1. Ti-V compound TiV (P-6m2): r2SCAN density of states within about 0.2 eV of the Fermi level 1.586 states/eV per atom, mean Fermi velocity 2.663 10⁵ m/s
2. sodium lithium selenide (NaLiSe) (F-43m), ε_biax = -2.25% in the (001) plane, all other strains zero: PBE hole mass (harmonic mean over directions) 0.699 m_e, energy relative to the unstrained cell 5.312 meV/atom, mean in-plane stress, positive in tension -1.672 GPa
3. Hf-Nb compound Hf4Nb (P-3m1), under 0.5 GPa pressure: r2SCAN density of states within about 0.2 eV of the Fermi level 0.748 states/eV per atom
4. magnesium fluoride (MgF2) (Imma), Imma symmetry before relaxation: PBE volume 18.6 Å³/atom [expt.: MgF2 (P42/mnm): volume = 10.87 Å³/atom (diffraction)]
5. elpasolite Rb2KCrF6: PBE electron effective mass 2.57 m_e
6. hexagonal BaZrSe3: r2SCAN (remark: doubtful: it includes the strain energy of another functional's geometry) formation energy -1.87 eV/atom
7. AlB5N6 (P3m1), [1-100] axis strained uniaxially by +2%: GFN1-xTB (tight binding) volume 6.9 Å³/atom
8. cesium tin fluoride (Cs2SnF6) (Fm-3m): PBEsol (remark: doubtful) lowest optical phonon at the zone centre (negative if imaginary) 29.84 cm⁻¹
9. Cs2Mn3N2Se (P6/mmm): LDA (remark: not the ground state) magnetic moment 1.67 μB/atom
10. magnesium chromium silicide (Mg3Cr2Si) (Fd-3m): PBE magnetic moment 0.78 μB/atom
11. YOCl, nanosheet: PET-MAD-S 1.6+D3(BJ) (machine-learned potential) mean in-plane Young's modulus of the sheet 121.6 N/m
12. Bi2S3, sheet, +1.5% uniaxial strain along a shortest lattice vector: LDA electron effective mass 0.14 m_e